DFT results

compound & space group & theory & volume [Å³/atom] & measured \\
\hline
Tl$_{2}$HfF$_{6}$ & No. 225 & r²SCAN & 18.6 & - \\
Rb2PdF6 & Fm-3m & r²SCAN & 17.3 & volume = 17.48 Å³/atom (diffraction) \\
Na$_{2}$(NO$_{2}$)(NO$_{3}$) & No. 1 & r²SCAN & 12.8 & - \\
NiZrTiN$_{2}$ & No. 107 & r²SCAN & 11.1 & - \\